Simulation summary

We ran HSE06 on hexagonal lithium peroxide in P6_3/mmc, no. 194 (-0.8% equibiaxial strain in (0001)) and found that its computed minimum vertical band gap is 4.235 eV. When unstrained LiO (P63/mmc) is measured, the optical gap is 3.0 eV (powder, 295 K, UV/Vis diffuse reflectance).
When ordered HgS0.6Te0.4 in I-4m2, no. 119 is calculated with rMGGAC, the computed minimum vertical band gap is 0.227 eV.
We ran HSEsol on AlB2PAs2 in Imm2, no. 44 (+2.4% uniaxial strain parallel to [010]) and found that its computed minimum vertical band gap is 1.827 eV.
When BeHg2ZnTe4 in R3m, no. 160 (under biaxial strain of +2.4% in the (10-10) plane, other dimensions fixed) is calculated with GW (G0W0 from r²SCAN), the computed minimum vertical band gap is 0.552 eV.
We ran LDA on TiP2O6F2 in P-3, no. 147 and found that its computed minimum vertical band gap is 2.944 eV.
We ran B3LYP+SOC on gallium oxide (Ga2O3) in Pnma, no. 62 and found that its computed minimum vertical band gap is 3.840 eV. As measured, Ga2O3 (β, C2/m) has a smallest direct gap of 4.9 eV (ARPES).
We ran TASK on Ga2AlBP4 in P3m1, no. 156 (+1.5% equibiaxial strain in (10-10)) and found that its computed minimum vertical band gap is 1.111 eV.
We ran HSE06 on ordered BaS0.5Se0.5 in R-3m, no. 166 (-2.4% uniaxial strain parallel to [0001]) and found that its computed minimum vertical band gap is 3.130 eV, its elastic strain energy is 2.958 meV/atom and its uniaxial normal stress (compression negative) is -1.082 GPa.
When AlB2N3 in Cm (at 2.5 GPa) is calculated with rev-vdW-DF2, the computed minimum vertical band gap is 3.279 eV.
When ScAlF6 in Fm-3m, no. 225 is calculated with PBEsol, the computed minimum vertical band gap is 6.669 eV.
We ran GFN1-xTB (tight binding) on Mo2WSe6 in Cm, no. 8 (at a pressure of 0.5 GPa) (remark: doubtful: it relaxed to a cell whose proportions differ from the given one's by over 8%) and found that its computed minimum vertical band gap is 1.193 eV.
We ran LDA on tin(IV) fluoride (SnF4) in I-43m, no. 217 and found that its computed minimum vertical band gap is 1.224 eV.
We ran M06-SX on CsInCl2 in R-3m, no. 166 and found that its computed minimum vertical band gap is 4.068 eV.
We ran BLYP+D3(BJ) on ordered Mg0.4Zn0.6S0.8Se0.2 in R3m, no. 160 and found that its computed minimum vertical band gap is 2.084 eV.
We ran r²SCAN+D3(BJ) on Sc2B2O4SeS in Cm, no. 8 (in the unit cell of Y2B2O4SeS) and found that its computed minimum vertical band gap is 2.389 eV.
We ran HSE06 on K2CaHfS4 in P2/m and found that its computed minimum vertical band gap is 2.261 eV.
We ran HLE17 on Zn3WN4 in I-42m, no. 121 and found that its computed minimum vertical band gap is 2.632 eV.
We ran QSGW on YAlN2 in P3m1, no. 156 (-3% uniaxial strain parallel to [1-100]) and found that its computed minimum vertical band gap is 4.304 eV.
When lead diselenide (PbSe2) in I4/mcm, no. 140 (at a pressure of 0.5 GPa) is calculated with LAK, the computed minimum vertical band gap is 0.836 eV.
When CsKPbF6 in P3m1, no. 156 (under biaxial strain of -3% in the (0001) plane, other dimensions fixed) is calculated with HSE06, the computed minimum vertical band gap is 5.651 eV.
When Pb2CdS3 in Immm, no. 71 is calculated with HSE06, the computed minimum vertical band gap is 1.769 eV.
We ran MN12-SX on BeOsGe in I4mm (on the lattice of BeOsSi) and found that its computed minimum vertical band gap is 2.259 eV.
We ran HSE06+D3(BJ) on TiS2 in R3m and found that its computed minimum vertical band gap is 1.557 eV.
When SrHfF6 in R-3m, no. 166 is calculated with r2SCAN, the computed minimum vertical band gap is 7.588 eV.
When SrMg3O4 in Cmmm, no. 65 is calculated with r2SCAN, the computed minimum vertical band gap is 4.004 eV.
We ran HSE06 on WOBr2I2 in C2/m (remark: doubtful) and found that its computed minimum vertical band gap is 0.416 eV.
We ran HSE06 on ordered Sn0.5Ge0.5S0.5Te0.5 in R3m, no. 160 (+0.8% equibiaxial strain in (0001)) (remark: doubtful: the k-points may have missed a band edge, or a crossing of bands) and found that its computed minimum vertical band gap is 0.384 eV.
When C3IN in P2_1/m, no. 11 (at a pressure of 1.5 GPa) is calculated with r²SCAN0, the computed minimum vertical band gap is 4.987 eV.
When ordered Sn0.5Ge0.5O2 in I4_1md, no. 109 is calculated with PBE0, the computed minimum vertical band gap is 3.792 eV.
When NaScCdH6 in P-6, no. 174 is calculated with r2SCAN, the computed minimum vertical band gap is 3.403 eV.
When Pb3SeTe2 in Immm, no. 71 is calculated with DD-PBE0, the computed minimum vertical band gap is 0.739 eV.
When ThSe2Cl2 in C2/m, no. 12 (under biaxial strain of +3% in the (001) plane, other dimensions fixed) is calculated with HSE06+D3(BJ), the computed minimum vertical band gap is 1.955 eV, the elastic strain energy is 11.95 meV/atom and the mean biaxial stress (tension positive) is 2.146 GPa.